Calculations on the Ir-Cu-Al compound IrCu3Al2 [Cmmm, orthorhombic] with r2SCAN+rVV10 yield a heat of formation of -0.30 eV/atom.
With r2SCAN+SOC, we obtain for the La-Cu-Al-Ga compound LaCuAl2Ga [I4mm, tetragonal] (ε_biax = +3% in the (001) plane, all other strains zero) a D(E) averaged from about 0.2 eV below to about 0.2 eV above E_F of 0.292 states/eV per atom, an energy difference ΔE with respect to the unstrained lattice of 19.82 meV/atom and an average in-plane stress (tensile positive) of 5.138 GPa.
Calculations on iron aluminum oxide (FeAlO4) [P21/c, monoclinic] with GGA-PBEsol (remark: not the ground state) yield an average nearest-neighbor distance at the 6-coordinate Fe site of 1.835 Å.
Calculations on Ba2GeO6Zr [P4/mmm, tetragonal] with rigid-ion Morse (force field) yield a bulk modulus B_0 of 182 GPa.
With HSE06 hybrid DFT, we obtain for magnesium chloride [I-42d, tetragonal] a calculated VBM–CBM gap of 6.76 eV. In the lab, MgCl2 (R-3m) shows a band gap of 9.2 eV.
Calculations on GeSi [Imm2, orthorhombic] (ε_biax = -2.4% in the (001) plane, all other strains zero) with r2SCAN meta-GGA yield a mean distance to the closest neighbouring atom of 2.339 Å, a shortest Ge–neighbor distance in the first coordination shell of 2.343 Å and a first-shell Ge bond distance (max.) of 2.445 Å.
With GGA-PBEsol, we obtain for lead tin oxide (Pb3SnO6) [R-3, rhombohedral] (remark: without LO-TO splitting) an ω_max(Γ) of 636 cm⁻¹.
With PET-OMat-S+D3(BJ) (machine-learned potential), we obtain for aluminum vanadate [F-43m, cubic] a lowest ω_opt(Γ) (< 0 if imaginary) of 47.43 cm⁻¹.
With HSE06 hybrid DFT, we obtain for silver gold selenide (Ag3AuSe2) [R32, rhombohedral] (+1% uniaxial strain parallel to [11-20]) a calculated direct band gap of 1.194 eV, an energy difference ΔE with respect to the unstrained lattice of 0.181 meV/atom and a tension-positive uniaxial stress of 0.267 GPa. Experimentally, unstrained Ag3AuSe2 (I4132) has a band gap of 0.9 eV (powder, diffuse reflectance).
Calculations on cadmium mercury sulfide (CdHg3S4) [R3m, rhombohedral] (at 0.5 GPa) with HSE12 yield a calculated direct band gap of 1.017 eV.
With r2SCAN meta-GGA, we obtain for magnesium silver arsenide (MgAgAs) [P4/nmm, tetragonal] a lowest ω_opt(Γ) (< 0 if imaginary) of 55.96 cm⁻¹.
With r2SCAN meta-GGA, we obtain for cadmium mercury zinc selenide (CdHg3ZnSe5) [R3m, rhombohedral] a heat of formation of -0.45 eV/atom.
With HSE06 hybrid DFT, we obtain for GePt3Ru3Si2 [P-62m, hexagonal] a volume of 14.1 Å³/atom.
With r2SCAN meta-GGA, we obtain for gallium aluminum antimonide (Ga4AlSb5) [Imm2, orthorhombic] (sheared by +6.75% between the [001] and [010] axes) (remark: without LO-TO splitting) an ω_max(Γ) of 323 cm⁻¹.
Calculations on the Ti-Ni-Al compound Ti2NiAl3 [R-3m, rhombohedral] with r2SCAN+rVV10 yield a D(E) averaged from about 0.2 eV below to about 0.2 eV above E_F of 0.898 states/eV per atom.
Calculations on B2AsN [P-4m2] (+0.5% biaxial strain in the (001) plane) with HSE06 hybrid DFT yield an a-axis lattice constant of 2.986 Å, a lattice constant c of 4.256 Å, a mass density of 4.837 g/cm^3, a mean distance to the closest neighbouring atom of 1.777 Å, a shortest B–neighbor distance in the first coordination shell of 1.712 Å and a first-shell B bond distance (max.) of 1.712 Å.